Compound  Symmetry  Method  V/N [Å3/atom]  observed
zinc-blende BeS  F-43m  r2SCAN+rVV10  14.3  -
ZrHgZn  P63/mmc  r²SCAN  19.0  -
CaAg4SnTe4  P-3m1  HSEsol  26.6  -
SnAuLi  F-43m, no. 216  r²SCAN  21.1  SnAuLi (P63/mmc): volume 19.01 Å³/atom (diffraction)
Cs3GdI2Cl4  C2/c  GGA-PBE  49.5  -
FeMnMgF<sub>6</sub>  C2/m, no. 12  r2SCAN+U  12.1  -
GaLiH<sub>4</sub>  Cc, no. 9  r²SCAN  14.3  -
Sb<sub>2</sub>O<sub>3</sub>  Pnn2, no. 34  GGA-PBE  17.9  Sb2O3 (Fd-3m): volume 17.34 Å³/atom (diffraction)